First-principles data

[DFT-r2SCAN] hexagonal TiVGaC (space group P6_3mc, No. 186): enthalpy of formation = -0.72 eV/atom
[DFT-r2SCAN] La3AlO6 (space group Cmc21): enthalpy of formation = -3.63 eV/atom
[r2SCAN+rVV10] trigonal SrMg5Bi4 (space group P-3m1, No. 164): enthalpy of formation = -0.53 eV/atom
[DFT-r2SCAN] cubic calcium telluride (CaTe) (space group Pm-3m, No. 221): enthalpy of formation = -1.56 eV/atom [experimental value: CaTe (Fm-3m): formation enthalpy = -63 kcal/mol]
[r2SCAN+U] monoclinic Mo9O26 (space group P2/c, No. 13): enthalpy of formation = -1.92 eV/atom [experimental value: Mo9O26 (phase not stated): formation enthalpy = -6531 kJ/mol, or -1.934 eV/atom]
[DFT-r2SCAN] tetragonal Mn7AuN2 (space group P4/mmm, No. 123): enthalpy of formation = -0.41 eV/atom
[DFT-r2SCAN] tetragonal LaPrMn4Si4 (space group P4/mmm, No. 123): enthalpy of formation = -0.62 eV/atom
[DFT-r2SCAN] trigonal CaZn2P2 (space group P-3m1, No. 164): enthalpy of formation = -0.85 eV/atom
[DFT-r2SCAN] Zr2AlN MAX phase: enthalpy of formation = -1.20 eV/atom
[DFT-r2SCAN] hexagonal Ta4Fe3 (space group P6/mmm, No. 191): enthalpy of formation = -0.07 eV/atom
[DFT-HSE06] orthorhombic CdZn2O3 (space group Cmc2_1, No. 36): enthalpy of formation = -1.37 eV/atom
[r2SCAN+rVV10] cubic YPd2In (space group Fm-3m, No. 225): enthalpy of formation = -0.87 eV/atom
[DFT-r2SCAN] stannite Cu2ZnSiTe4: enthalpy of formation = -0.23 eV/atom
[r2SCAN+U] triclinic LiFe8O12 (space group P1, No. 1): enthalpy of formation = -1.73 eV/atom
[DFT-r2SCAN] rhombohedral FeCrO3 (space group R3c, No. 161): enthalpy of formation = -2.05 eV/atom
[r2SCAN+U] triclinic ordered Hf0.5Ti0.5O2 (space group P-1, No. 2): enthalpy of formation = -3.58 eV/atom [experimental value: HfTiO4 (orthorhombic alpha-PbO2 type, disordered, Pbcn): formation enthalpy = -2034 kJ/mol (powder, 298 K, oxide-melt solution calorimetry with tabulated oxide enthalpies)]